DFT results

HSE06 hybrid DFT gives TiSiO4 (F-43m) a calculated direct band gap of 6.10 eV. r2SCAN+U gives AlNiLi$_2$O$_4$ (P2/m) a calculated direct band gap of 0.56 eV. r2SCAN meta-GGA predicts that Fe$_2$Ag$_2$CaS$_5$ (Cmc2$_1$) has a calculated direct band gap of 0.99 eV. HSE06 hybrid DFT gives cubic elpasolite YNaCs$_2$F$_6$ a calculated direct band gap of 9.12 eV, a crystal density of 4.31 g/cm³ and an energy relative to competing phases of -20 meV atom⁻¹. HSE06 hybrid DFT predicts that ThGeS$_3$ (Pnma) has a calculated direct band gap of 2.35 eV. r2SCANh gives MoLiCsO$_4$ (Cc) a calculated direct band gap of 5.97 eV, a crystal density of 3.51 g/cm³ and an energy relative to competing phases of -24 meV atom⁻¹. Experiment gives MoLiCsO4 (F-43m) an optical gap of 4.2 eV (single crystal, optical absorption edge). r2SCAN meta-GGA predicts that zinc-blende CuBr has a calculated direct band gap of 0.90 eV. Measurements on it find a band gap of 2.91 eV (γ, 298 K, direct). r2SCANh predicts that BaSb$_2$O$_6$ (P6$_3$/mcm) has a calculated direct band gap of 5.04 eV, a crystal density of 5.62 g/cm³ and an energy relative to competing phases of -159 meV atom⁻¹.